Simulation summary

Crystal	Symmetry	System	expt.	Theory	Remark	ω<sub>max</sub>(Γ) [cm-1]
Ga2AlPSb2	P3m1	-1% biaxial strain in the (10-10) plane	-	DFT (r2SCAN)	without LO-TO splitting	359
WVS3Se	P3m1	+0.5% biaxial strain in the (0001) plane	-	rVV10	without LO-TO splitting	394
barium aluminum niobate	#225	3 GPa	-	DFT (r2SCAN)	without LO-TO splitting	779
alpha-quartz SiO2	P3221	-	highest zone-centre phonon 1157 cm⁻¹ (1.5 K, infrared reflectivity fit)	DFT (r2SCAN)	without LO-TO splitting	1163
Ca<sub>2</sub>PbCl<sub>6</sub>	#12	using the Ca<sub>2</sub>PbBr<sub>6</sub> cell parameters	-	rVV10	without LO-TO splitting	243
Zn<sub>3</sub>SnSe<sub>4</sub>	#121	-	-	DFT (PBEsol)	without LO-TO splitting	217
D022 tantalum trialuminide	-	sheared by +2.25% between the [100] and [001] axes	-	EAM (force field)	without LO-TO splitting	279
Al<sub>2</sub>B<sub>3</sub>N<sub>5</sub>	#44	3 GPa	-	DFT (r2SCAN)	without LO-TO splitting	1076
wurtzite zinc(II) selenide	#186	+1% uniaxial deformation along [11-20], cell otherwise fixed	unstrained ZnSe (zinc blende, F-43m): highest zone-centre phonon 205 cm⁻¹ (powder, 300 K, Raman scattering)	DFT (r2SCAN)	without LO-TO splitting	211
1T-titanium(IV) sulfide	-	+1% [11-20] uniaxial strain	-	HSE06+D3(BJ)	without LO-TO splitting	411
SrZnSi	#194	using the BaZnSi cell parameters	-	DFT (r2SCAN)	without LO-TO splitting	243
AuSn	P6/mmm	on the lattice of CuSn	-	DFT (r2SCAN)	without LO-TO splitting	242
HgZn<sub>3</sub>Se<sub>2</sub>Te<sub>2</sub>	#6	-	-	hybrid DFT (HSE06)	without LO-TO splitting	208
K4SSe	C2/m	-	-	r²SCAN+rVV10	without LO-TO splitting	205
Hf<sub>2</sub>ScN	#194	+2.4% [11-20] uniaxial strain	-	PET-OMAD-S (machine-learned potential)	without LO-TO splitting	509
wurtzite-derived Mg<sub>2</sub>PN<sub>3</sub>	-	+2% biaxial strain parallel to (100)	-	DFT (r2SCAN)	without LO-TO splitting	993